Calculations on MgHg2ZnSe4 [I-42m] with HSE12s yield a V/N of 26.8 Å³ per atom.
With GGA-PBEsol, we obtain for D019 MoCo$_{3}$ a cell length a of 5.035 Å and a length of lattice vector c of 4.029 Å. Measurements on it find a = 5.125, c = 4.112 Å (diffraction).
Calculations on the (110) surface plane of BeGeSb$_{2}$ [#122] (6.2 Å thick layer) with HSE (remark: doubtful: it includes the strain energy of another functional's geometry) yield a specific surface energy of 0.84 J m⁻².
Calculations on a neutral tin monovacancy in Pd$_{9}$AuSn$_{2}$ [#123] (vs. pure elements, 24 atoms/cell) with GGA-PBEsol yield an energy of formation of 3.71 eV.